1. RuIn$_{31}$P$_{32}$ (Cmm2): r2SCAN+rVV10 maximum local magnetic moment 0.33 μ_B, saturation magnetisation μ_0M_s 0.00 T, energy of the lowest non-ferromagnetic order relative to the ferromagnetic state -22 meV per magnetic atom
2. Gd$_{2}$Te$_{5}$ (Cmcm): DFT-r2SCAN (remark: the magnetic order is undecided) maximum local magnetic moment 7.07 μ_B, saturation magnetisation μ_0M_s 0.00 T, magnitude of the spin polarisation P at the Fermi energy 0.00 %, energy of the lowest non-ferromagnetic order relative to the ferromagnetic state -4 meV per magnetic atom
3. U3Ni3Sn4 (I-43d): DFT-r2SCAN maximum local magnetic moment 2.16 μ_B, saturation magnetisation μ_0M_s 0.00 T, magnitude of the spin polarisation P at the Fermi energy 0.00 %, energy of the lowest non-ferromagnetic order relative to the ferromagnetic state -84 meV per magnetic atom
4. CsO$_{2}$ (C2/m): DFT-r2SCAN (remark: the magnetic order is undecided) maximum local magnetic moment 0.32 μ_B, saturation magnetisation μ_0M_s 0.17 T
5. Mn3Ga2O8 (C2/m): r2SCAN+U+rVV10 maximum local magnetic moment 3.28 μ_B, saturation magnetisation μ_0M_s 0.00 T, energy of the lowest non-ferromagnetic order relative to the ferromagnetic state -17 meV per magnetic atom
6. triclinic NiV$_{2}$O$_{6}$: r2SCAN+rVV10 maximum local magnetic moment 1.57 μ_B, saturation magnetisation μ_0M_s 0.00 T, energy of the lowest non-ferromagnetic order relative to the ferromagnetic state -2 meV per magnetic atom
7. MAB phase Mn$_{2}$AlB$_{2}$ (Cmmm): DFT-r2SCAN maximum local magnetic moment 2.42 μ_B, saturation magnetisation μ_0M_s 0.00 T, magnitude of the spin polarisation P at the Fermi energy 0.00 %, energy of the lowest non-ferromagnetic order relative to the ferromagnetic state -130 meV per magnetic atom; vs expt.: ordered moment 0.71 μB (for Mn, 1.6 K, neutron powder diffraction)
8. CaY$_{7}$Cr$_{8}$Te$_{8}$O$_{48}$ (P$\bar{1}$): r2SCAN+U (remark: the magnetic order is undecided) maximum local magnetic moment 2.42 μ_B, saturation magnetisation μ_0M_s 0.14 T, magnitude of the spin polarisation P at the Fermi energy 99 %, energy of the lowest non-ferromagnetic order relative to the ferromagnetic state -3 meV per magnetic atom
9. CrGeSbO6 (P42nm): r2SCAN+U maximum local magnetic moment 2.42 μ_B, saturation magnetisation μ_0M_s 0.00 T, energy of the lowest non-ferromagnetic order relative to the ferromagnetic state -2 meV per magnetic atom
10. huntite-type LaFe$_{3}$(BO$_{3}$)$_{4}$: r2SCAN+U maximum local magnetic moment 4.03 μ_B, saturation magnetisation μ_0M_s 0.00 T, energy of the lowest non-ferromagnetic order relative to the ferromagnetic state -18 meV per magnetic atom
11. Li$_{2}$OsO$_{4}$ (P$\bar{1}$): r2SCAN+rVV10 maximum local magnetic moment 0.68 μ_B, saturation magnetisation μ_0M_s 0.00 T, energy of the lowest non-ferromagnetic order relative to the ferromagnetic state -79 meV per magnetic atom
12. Sc$_{2}$Fe$_{3}$Ru (P6$_{3}$/mmc): DFT-r2SCAN maximum local magnetic moment 2.65 μ_B, saturation magnetisation μ_0M_s 0.80 T, magnitude of the spin polarisation P at the Fermi energy 18 %, energy of the lowest non-ferromagnetic order relative to the ferromagnetic state 36 meV per magnetic atom
13. La2NiO4 (P42/ncm): r2SCAN+U maximum local magnetic moment 1.61 μ_B, saturation magnetisation μ_0M_s 0.00 T, energy of the lowest non-ferromagnetic order relative to the ferromagnetic state -119 meV per magnetic atom; vs expt.: ordered moment 1.7 μB (for Ni, roughly)
14. Ce$_{2}$FeO$_{5}$ (Pnma): r2SCAN+U maximum local magnetic moment 3.78 μ_B, saturation magnetisation μ_0M_s 0.00 T, energy of the lowest non-ferromagnetic order relative to the ferromagnetic state -38 meV per magnetic atom
15. AlVW$_{2}$O$_{8}$ (P2/c): r2SCAN+U (remark: the magnetic order is undecided) maximum local magnetic moment 1.52 μ_B, saturation magnetisation μ_0M_s 0.00 T, energy of the lowest non-ferromagnetic order relative to the ferromagnetic state -0.2 meV per magnetic atom
16. zinc-blende MnTe: r2SCAN+rVV10 maximum local magnetic moment 4.34 μ_B, saturation magnetisation μ_0M_s 0.00 T, energy of the lowest non-ferromagnetic order relative to the ferromagnetic state -110 meV per magnetic atom; vs expt.: MnTe (NiAs type, P63/mmc): ordered moment 5 μB (for Mn)